Calculated properties

We ran r2SCAN+U+rVV10 on orthorhombic FeBr3 (iron tribromide) (space group Pnnm) and found that its largest site-resolved magnetic moment is 3.96 μ_B, its net magnetization is 0.00 T and its ferromagnetic stabilization energy relative to the lowest competing magnetic order is -85 meV per magnetic atom. When FeBr3 (R-3) is measured, the ordered moment is 4.9 μB (single crystal, for Fe, 4.8 K, single-crystal neutron diffraction). When Li4Sn (space group I-42d) is calculated with r2SCAN, the V/N is 18.7 Å³ per atom. We ran r2SCAN+U on tetragonal TiBeF4 (space group I41/a) and found that its ρ is 3.71 g/cm^3 and its formation energy with respect to competing phases is 86 meV/atom. When tetragonal Co4Fe3Ge (space group P4/mmm) is calculated with r2SCAN, the V/N is 11.6 Å³ per atom. We ran r2SCAN+rVV10 on monoclinic TmTl3Te6 (space group Cm) (remark: 4f moments left out) and found that its magnetic moment is 0.00 Bohr magnetons per atom. We ran PBE on triclinic V2CsSe4 (space group P-1) and found that its largest site-resolved magnetic moment is 1.44 μ_B, its net magnetization is 0.18 T and its ferromagnetic stabilization energy relative to the lowest competing magnetic order is 0.0 meV per magnetic atom. We ran HSE06 on BaCuO2 (space group Cmcm) and found that its ΔH_f is -1.70 eV/atom. When trigonal CoV4Ge3 (space group P-31m) is calculated with PBEsol (remark: the magnetic order is undecided), the magnetic moment is 0.00 Bohr magnetons per atom. When hexagonal Mg2BaF6 (space group P63/mcm) is calculated with r2SCAN, the shear modulus G is 27 GPa and the E is 71 GPa. We ran r2SCAN+rVV10 on BiI3-type vanadium tribromide and found that its largest site-resolved magnetic moment is 1.82 μ_B and its net magnetization is 0.00 T. We ran r2SCAN+rVV10 on tetragonal CdKAs (space group P4/nmm) and found that its ρ is 4.65 g/cm^3, its formation energy with respect to competing phases is -116 meV/atom and its E_coh is 2.33 eV/atom. When monoclinic V2MnO7 (space group C2) (element: H) is calculated with r2SCAN, the H intercalation capacity is 198 mAh/g and the largest strain induced by full hydrogen uptake is 11.3 %.